DFT results

LiZnPS4 (I-4) by rSCAN => volume 21.3 Å³/atom; vs observed: volume = 20.96 Å³/atom (diffraction)